Calculated properties

According to r²SCAN, YCoIn$_{2}$ in Cmcm has a lattice constant a of 4.260 Å, a lattice constant b of 10.26 Å, a cell length c of 7.501 Å, a crystallographic density D$_{x}$ of 7.649 g cm⁻³ and an average nearest-neighbor distance ⟨d$_{NN}$⟩ of 2.716 Å. At the r²SCAN level, Ti$_{2}$NbSi$_{2}$ in P4/mbm (-1.5% [110] uniaxial strain) shows a lattice constant a of 6.661 Å, a cell length c of 3.437 Å, a crystallographic density D$_{x}$ of 5.332 g cm⁻³, an average nearest-neighbor distance ⟨d$_{NN}$⟩ of 2.494 Å, a smallest first-neighbour distance of niobium of 2.617 Å and a maximum first-shell bond length around niobium of 2.643 Å. According to r²SCAN, Nb2CN in Pmmn has a lattice constant a of 3.152 Å, a lattice constant b of 4.426 Å, a cell length c of 6.337 Å, a crystallographic density D$_{x}$ of 7.959 g cm⁻³ and an average nearest-neighbor distance ⟨d$_{NN}$⟩ of 2.187 Å. According to r²SCAN, sinoite (Si$_{2}$N$_{2}$O) ((100)-plane biaxial strain: +1.6%) has a lattice constant a of 8.822 Å, a lattice constant b of 5.590 Å, a cell length c of 4.934 Å, a crystallographic density D$_{x}$ of 2.735 g cm⁻³, an average nearest-neighbor distance ⟨d$_{NN}$⟩ of 1.667 Å and a smallest first-neighbour distance of silicon of 1.623 Å. In the lab, Si2N2O (Cmc21) shows a = 8.872, b = 5.492, c = 4.849 Å (diffraction, on the paper's own axes). In the lab, unstrained Si2N2O (Cmc21) shows a density of 2.8 g/cm³ (theoretical (fully dense) density). According to r²SCAN, Heusler HfPd2Sn in Fm-3m has a lattice constant a of 6.560 Å, a crystallographic density D$_{x}$ of 12.00 g cm⁻³, an average nearest-neighbor distance ⟨d$_{NN}$⟩ of 2.840 Å, a smallest first-neighbour distance of hafnium of 2.840 Å and a maximum first-shell bond length around hafnium of 2.840 Å. Experiment gives it a = 6.527 Å (cubic MnCu2Al-type full Heusler, 300 K, powder XRD). According to r²SCAN, Sr$_{2}$NbO$_{4}$ in I4/mmm (+1% [110] uniaxial strain) has a lattice constant a of 4.022 Å, a cell length c of 12.66 Å, a crystallographic density D$_{x}$ of 5.386 g cm⁻³, an average nearest-neighbor distance ⟨d$_{NN}$⟩ of 2.143 Å, a smallest first-neighbour distance of strontium of 2.417 Å and a maximum first-shell bond length around strontium of 2.417 Å. At the r²SCAN level, LaCd$_{2}$ in P6/mmm shows a lattice constant a of 5.100 Å, a cell length c of 3.560 Å, a crystallographic density D$_{x}$ of 7.531 g cm⁻³, an average nearest-neighbor distance ⟨d$_{NN}$⟩ of 3.110 Å and an average distance between Cd and its 3 nearest neighbours of 2.945 Å. According to HSE06, Fr$_{2}$BaSrF$_{6}$ in Fm$\bar{3}$m ((111)-plane biaxial strain: +2%) has a lattice constant a of 9.963 Å, a crystallographic density D$_{x}$ of 5.278 g cm⁻³, an average nearest-neighbor distance ⟨d$_{NN}$⟩ of 2.637 Å, a maximum first-shell bond length around francium of 3.571 Å and a strain along the (111) plane normal of -2.139 %.